First-principles data

Crystal; Space group; Case; measured; Theory; Remark; Volume [Å³ per atom]
GaNbO4; P1; P1 order with 65% unlike pairs; GaNbO4 (C2): volume = 12.59 Å³/atom (diffraction); MACE-MPA-0 (machine-learned potential); -; 13.2
strontium metasilicate; Pm-3m; -1% isotropic strain within the (001) plane; unstrained SrSiO3 (C2/c): volume = 14.87 Å³/atom (293 K, diffraction); r2SCAN; -; 9.7
C2H6Zn; P21/c; under 2 GPa pressure; C2H6Zn (P21/c) at ambient pressure: volume = 10.61 Å³/atom (150 K, diffraction); PET-OMat-S+D3(BJ) (machine-learned potential); -; 8.2
Sc6Bi4SeS; C2; -; -; r2SCAN; -; 24.5
Lu3Rh2Pt; P4/mmm; -; -; PBEsol; -; 18.5
MgCd2Zn3S6; P3m1; -; -; PET-OMAD-S+D3(BJ) (machine-learned potential); -; 20.9
CdSiAs2; Ama2; -; -; PBEsol; -; 24.2
LaRh2Ga2; P4/nmm; -; -; r2SCAN; -; 18.8
Sn3PbSe2Te2; Fmm2; -; -; PET-OMat-S (machine-learned potential); -; 31.9
FePt2Zn; P4/mmm; -; -; MACE-MPA-0 (machine-learned potential); -; 14.3
Y2Ni3ZnGe4; P-4m2; under 12 GPa pressure; -; MACE-MPA-0 (machine-learned potential); -; 15.3
Cu2SnTe3; Imm2; under 1 GPa pressure; -; HSE12s; -; 28.6
C22H12S4; P-1; -; volume = 10.92 Å³/atom (93 K, diffraction); rVV10; doubtful: the cell isn't fully relaxed; 10.8
Al3PAs2; Immm; -; -; PBEsol; -; 17.4
Heusler MnCo2Si; -; -; volume = 11.09 Å³/atom (diffraction); PBEsol; -; 10.7
MoN; P63/mmc; -0.5% biaxial strain in the (11-20) plane; unstrained MoN (P63mc): volume = 10.01 Å³/atom (diffraction); PBEsol; -; 9.7
Pb3CdTe4; P-43m; -; -; LDA; -; 42.7
Cd2ZnS2Se; P3m1; under 4.5 GPa pressure; -; Stillinger-Weber (force field); -; 22.5
W2CoAg; Pmm2; under 4 GPa pressure; -; MACE-MPA-0 (machine-learned potential); -; 14.6
IrYF6; R-3; -; -; HSE06; -; 17.0
tungsten(IV) sulfide; P-6m2; -; WS2 (R3m): volume = 17.74 Å³/atom (diffraction); GFN1-xTB (tight binding); doubtful: it relaxed to a cell whose proportions differ from the given one's by over 8%; 17.5
Sc5SeP4; R-3m; -; -; r2SCAN; -; 19.1
ZrFe2Sn; Fm-3m; -; -; PET-OMat-S (machine-learned potential); -; 15.2
Ti2ZnGa3; Cmmm; -1% axial strain in the [100] direction; -; r2SCAN; -; 15.1
trigonal barium silicide; P-3m1; +0.8% axial strain in the [11-20] direction; unstrained BaSi2 (P-3m1): volume = 25.20 Å³/atom (diffraction); SevenNet-l3i5 (machine-learned potential); -; 25.9
Si2Ge; P63/mmc; -; -; PET-OMat-S (machine-learned potential); -; 16.5
2H-CuGaO2; P63/mmc; -; CuGaO2 (R-3m): volume = 11.32 Å³/atom (diffraction); r2SCAN; -; 11.0
CaS2C2O6F6; R-3; -; -; rev-vdW-DF2; doubtful: the pseudopotential, basis or grid may have caused an error; 14.8
Ga7N5P2; I-4m2; -; -; PET-MAD-S 1.6 (machine-learned potential); -; 13.5
C11b Cr2Al; -; +1% axial strain in the [001] direction; -; LDA; -; 11.9
VNi; P4/mmm; -; -; LDA; -; 11.1
C3H5AuFN; P21/m; -; -; HSE06+D3; -; 11.2